1. Zr3PtNiAgAl3 (P-6): MS2 density of electronic states g(E) within roughly 0.2 eV on either side of the Fermi level 0.601 states/eV per atom
2. WSe2 (P-6m2): r2SCAN+D3(BJ) volume 21.1 Å3/atom [expt.: WSe2 (P63/mmc): volume = 20.26 Å³/atom (diffraction)]
3. La5Y3Sb8 (R-3m), biaxially strained by +1.5% in the (0001) plane: DFT (r2SCAN) volume 33.8 Å3/atom
4. RbCdCl2Br (P4/mmm): CAM-B3LYP C33 53.19 GPa, C44 10.62 GPa, ν (Hill average) 0.313, longitudinal wave velocity of the polycrystalline aggregate 3.669 km/s, aggregate shear-wave velocity V_S 1.913 km/s, elastic-constant Debye temperature T_D 203.8 K
5. Ag5Sn (Amm2): DFT-PBEsol density of electronic states g(E) within roughly 0.2 eV on either side of the Fermi level 0.269 states/eV per atom
6. HfCr4Al3 (P4/mmm): DFT (r2SCAN) longitudinal wave velocity of the polycrystalline aggregate 6.216 km/s, aggregate shear-wave velocity V_S 3.813 km/s, elastic-constant Debye temperature T_D 509.4 K
7. NbW2Mo3Co7 (R3m), -2.4% biaxial strain in the (0001) plane: DFT (r2SCAN) net magnetization 0.75 μB/atom
8. LiLuPtGe (F-43m): DFT-PBEsol lowest ω_opt(Γ) (< 0 if imaginary) 131.2 cm-1, birefringence (n_e − n_o) 0.000
9. orthorhombic ZnSiN2 (Pna21): DFT-PBEsol m_e* 0.33 m₀
10. ordered Mg0.5Cd0.5S (P4/mmm): DFT (LDA) computed bandgap 0.00 eV
11. Ca4CuO5 (I4/m): DFT (r2SCAN) maximum atom-resolved spin moment 0.618 μ_B
12. Hg3SnSe2Te2 (P4mm): DFT (r2SCAN) ρ_calc 8.675 g/cm3, average nearest-neighbor distance ⟨d_NN⟩ 2.875 Å, lattice parameter a 4.203 Å, cell length c 12.29 Å, mean Hg-site bond distance (CN = 6) 3.017 Å
13. W3Sn (Pm-3n): PET-OMAD-S (machine-learned potential) Hill shear modulus 109.6 GPa, polycrystalline Young's modulus (Hill) 286.2 GPa, C11 468.1 GPa, C12 135.0 GPa, C44 82.28 GPa, ν (Hill average) 0.306
14. Rb2MgH4 (I4/mmm): DFT (LDA) m_e* 0.41 m₀
15. alpha-As, -2% uniaxial deformation along [1-100]: vdW-DF3-opt2 lowest ω_opt(Γ) (< 0 if imaginary) 172.3 cm-1
16. Mn3Pt2Fe3 (R-3m): HISS (remark: not the ground state; doubtful: the run may have ended in a false, metastable or unconverged electronic or spin state) density of electronic states g(E) within roughly 0.2 eV on either side of the Fermi level 0.204 states/eV per atom, degree of spin polarisation around E_F 14.46 %, maximum atom-resolved spin moment 4.034 μ_B